Relaxed structures from a DFT study of InAs (F-43m) with Pb on 6.25% of the In sites (1.1×10²¹ cm⁻³); periodic array of neutral dopants, at the undoped r2SCAN+rVV10 lattice

They can include metastable forms, forms that only their symmetry keeps from distorting, and reference structures, such as a clean host or a free molecule. Many lattices were held, and may come from another functional.

A doped cell (In15PbAs16), relaxed in r2SCAN on the undoped crystal's lattice:
{"group": "I-43m", "cell": {"a": 12.165}, "sites": [["As", "8c", 0.1314, 0.1314, 0.1314], ["As", "24g", 0.1241, 0.1241, 0.6252], ["In", "6b", 0, 0, 0.5], ["In", "24g", 0.0005, 0.2519, 0.7481], ["Pb", "2a", 0, 0, 0]]}
